The (001) surface of rock-salt indium(II) selenide in #225 (14.5 Å thick film) was studied in HSE12s (remark: doubtful: it includes the strain energy of another functional's geometry), where its surface energy per unit area equals 0.22 J m⁻².

Within r2SCAN+SOC, the (010) surface of Ti5WGe2Si2 in Cmmm (4.4 Å film) is found to have a work function Φ of 3.80 eV.

Within DFT-LDA, a neutral Mo-on-Al antisite (next to 8 Al, 2 Nb and 2 Ti) in TiNbMo$_2$Al$_{12}$ in #139 (32-atom supercell, elemental reference states) (remark: doubtful: it includes the strain energy of another functional's geometry) is found to have an energy of formation of 1.64 eV.

Within r²SCAN, substitutional Ir on the Ru site in Na$_4$RuH$_6$ in #167 (1/4 substitution) is found to have a lattice parameter along the a axis of 9.088 Å, a length of lattice vector c of 11.35 Å, a mean distance between the dopant and its 6 nearest neighbours of 1.694 Å and a relative change in mean atomic volume of 1.775 %.

The (100) surface of CaTi$_2$Ga$_4$ in #139 (3.4 Å thick film) was studied in r²SCAN, where its surface energy per unit area equals 1.55 J m⁻².

In$_4$Ga$_3$P$_6$As in #160 was studied in r²SCAN, where its lattice parameter along the a axis equals 4.056 Å and its length of lattice vector c equals 69.97 Å.

Within r²SCAN, gallium(III) fluoride (GaF$_3$) in #166 (remark: doubtful: two programs disagree under PBEsol) is found to have a mean atomic volume of 13.4 A^3/atom. Experiment gives GaF3 (R-3c) a volume of 11.77 Å³/atom (293 K, diffraction).

The (010) surface of W4Ni3 in Cm (4.0 Å film) was studied in r²SCAN (remark: doubtful: the cell's symmetry or starting geometry may have kept it from a lower structure), where its work function Φ equals 4.41 eV.

Within r2SCAN+D3(BJ), the (11$\bar{2}$0) surface of BaCdOS in #186 (10.4 Å thick film) is found to have a conduction band minimum below the vacuum level of 2.26 eV.

Within PBEsol+DMFT, the (110) surface of Co$_2$CuAl$_2$ in #139 (4.0 Å thick film) is found to have a max. long-lived d moment (PM state) of 0.708 Bohr magnetons, a maximum short-time (τ = 0) d-shell moment of 1.527 Bohr magnetons and an effective mass enhancement of 2.292.

Within TASK, the (010) surface of Sc$_6$Sb$_3$AsSe$_2$ in #12 (5.9 Å thick film) is found to have a calculated band-gap energy of 0.00 eV.

Within HSE, hexagonal lanthanum sesquioxide is found to have a calculated largest spacing between adjacent energy levels near the Fermi level of 5.288 eV and a calculated HOMO-LUMO energy gap ΔE$_{HL}$ of 5.288 eV. Measurements on it find a band gap of 6.0 eV (approximate).

A neutral Mo-on-Bi antisite in MoBiF6 in R-3 (32-atom cell) was studied in optB88-vdW, where its M$_{tot}$ per cell equals 15 Bohr magnetons and its maximum spin magnetic moment on a single atom equals 2.652 Bohr magnetons.

Within DFT-LDA, the neutral N interstitial in cubic Laves phase lanthanum dialuminide (supercell size: 24 atoms) is found to have an electronic density of states near the Fermi level (within about 0.4 eV) of 0.556 states/eV per atom.

Within GGA-PBEsol, GaScO$_3$ in #161 is found to have a formation energy per atom of -2.76 eV per atom.

The (010) surface of Sr2SbSnP in P21/m (4.4 Å film) was studied in HISS, where its calculated band-gap energy equals 1.21 eV.

Within GGA-PBEsol, substitutional Li on the Mn site in AlB2-type manganese diboride (1/8 substitution) (remark: not the ground state) is found to have an energy of substitution of 0.08 eV.

ordered NaCl$_{0.8}$Br$_{0.2}$ in #12 was studied in GGA-PBEsol, where its K$_0$ equals 25 GPa.

MgAu$_2$Bi in #123 was studied in PET-OMat-S (machine-learned potential), where its mean atomic volume equals 21.3 A^3/atom.

Within DFT-LDA, a (110) film of Ti$_3$Sn (roughly 10 angstroms thick) is found to have an electronic density of states near the Fermi level (within about 0.2 eV) of 1.365 states/eV per atom.

Within HSE, the (110) surface of Fe$_5$Co$_2$Pt$_2$Ni in #99 (5.7 Å thick film) is found to have a total magnetic moment per atom of 2.14 μ_B/atom.

Within HSE, a (110) film of Ba$_2$CaTeO$_6$ (roughly 12 angstroms thick) is found to have a conduction band minimum below the vacuum level of 2.53 eV.

Within HISS, the (001) surface of Hf4ZrC5 in I4/m (9.2 Å film) is found to have a calculated band-gap energy of 0.00 eV.

Within GGA-PBEsol, In$_2$Te in #164 is found to have an electronic density of states near the Fermi level (within about 0.2 eV) of 0.346 states/eV per atom and a ⟨v$_F$⟩ of 8.171 10⁵ m/s.